Calculated properties

BeAu2I3Br [Cm, #8] was studied in SevenNet-l3i5 (machine-learned potential), where its volume equals 37.4 Å³ per atom. rhombohedral BiAlO3 was studied in r²SCAN+D3(BJ), where its volume equals 11.0 Å³ per atom. Ca2SnGeSe4 [P2/m, #10] ((001) plane strained biaxially by -2.25%) was studied in MACE-MPA-0 (machine-learned potential), where its volume equals 25.9 Å³ per atom. Within optB88-vdW, ScCoPdIn [F-43m, #216] is found to have a volume of 16.5 Å³ per atom. δ′-dititanium nitride [I41/amd, #141] ((100) plane strained biaxially by -2%) was studied in GGA-PBEsol, where its volume equals 12.0 Å³ per atom. As measured, unstrained Ti2N (I41/amd) has a volume of 12.58 Å³/atom (diffraction). HfTiS2Se2 [P2/m] was studied in r²SCAN+D3(BJ), where its volume equals 22.2 Å³ per atom. CsRbNa2Ti2O6 [Amm2, #38] was studied in MACE-MPA-0 (machine-learned potential), where its volume equals 16.1 Å³ per atom. Within GGA-PBEsol, In3Al3P2Sb4 [P3m1] (at 3 GPa) is found to have a volume of 27.3 Å³ per atom. Zr2MgIn [Cmmm, #65] was studied in PET-OMAD-S (machine-learned potential), where its volume equals 21.1 Å³ per atom. La2RuLi3 [R-3m, #166] was studied in GGA-PBEsol, where its volume equals 20.4 Å³ per atom. Within r²SCAN, CuHg2InTe4 [Cm, #8] ((010) plane strained biaxially by +1.2%) is found to have a volume of 33.3 Å³ per atom. Ge2Si [I-4m2, #119] was studied in Tersoff (force field), where its volume equals 21.7 Å³ per atom. Within GGA-PBEsol, Ta3VCo2 [Fmm2, #42] is found to have a volume of 14.4 Å³ per atom. Within PET-OMat-S (machine-learned potential), aluminum nitride (AlN) [P42/mnm, #136] is found to have a volume of 11.1 Å³ per atom. Experiment gives AlN (P63mc) a volume of 10.43 Å³/atom (diffraction). Within GGA-PBEsol, LaYInZn [F-43m, #216] is found to have a volume of 25.9 Å³ per atom. gamma-iron disilicide ((111) plane strained biaxially by -0.5%) was studied in HSEsol, where its volume equals 12.3 Å³ per atom. Experiment gives unstrained FeSi2 (P4/mmm) a volume of 12.88 Å³/atom (diffraction). Within r²SCAN, LiTlCd2F4Cl2 [I4mm] (at 1 GPa) is found to have a volume of 19.9 Å³ per atom. Within mBEEF, BaLaAu2Zn2 [P-3m1, #164] is found to have a volume of 25.5 Å³ per atom. MnHgCl2 [C2/m, #12] was studied in GGA-PBEsol, where its volume equals 25.5 Å³ per atom. Within GGA-PBEsol, CeAu2Si2 [I4/mmm] is found to have a volume of 18.4 Å³ per atom. As measured, CeAu2Si2 (I4/mmm) has a volume of 19.16 Å³/atom (diffraction). CaCd2Sb2 [P-3m1, #164] was studied in PET-OMAD-S (machine-learned potential), where its volume equals 27.8 Å³ per atom. Experimentally, it has a volume of 28.44 Å³/atom (diffraction). Cd2Zn2SeTe3 [Pmm2] was studied in GGA-PBEsol, where its volume equals 29.4 Å³ per atom. strontium zinc oxide (SrZnO2) [Cmcm, #63] was studied in rigid-ion Morse (force field), where its volume equals 13.9 Å³ per atom. Measurements on SrZnO2 (Pnma) find a volume of 13.90 Å³/atom (diffraction). Within MS-PBEl, ZrMoSi2 [P21/m, #11] is found to have a volume of 15.9 Å³ per atom. Ga3AlAsSb3 [P3m1, #156] (-3% strain applied along the [11-20] axis) was studied in r²SCAN, where its volume equals 27.0 Å³ per atom. Within PET-OMat-S (machine-learned potential), Ag5Co [P4/mmm, #123] is found to have a volume of 16.7 Å³ per atom. Cd2STe [Pmn21, #31] (at a pressure of 1.5 GPa) was studied in PET-OMat-S (machine-learned potential), where its volume equals 29.8 Å³ per atom. Cd5SSe3Te [I4mm, #107] was studied in PET-OMAD-S (machine-learned potential), where its volume equals 22.9 Å³ per atom. Within GAM, BaGaSi [P-6m2] is found to have a volume of 27.8 Å³ per atom. Within r²SCAN, CaTa2O6 [P-31m] is found to have a volume of 13.4 Å³ per atom. In the lab, CaTa2O6 (Pnma) shows a volume of 12.41 Å³/atom (diffraction). Within PET-MAD-S 1.6 (machine-learned potential), Y4Au3Cd [P4/mmm, #123] is found to have a volume of 23.9 Å³ per atom. Ba3Ta2O8 [R-3m, #166] was studied in MACE-MPA-0 (machine-learned potential), where its volume equals 18.4 Å³ per atom.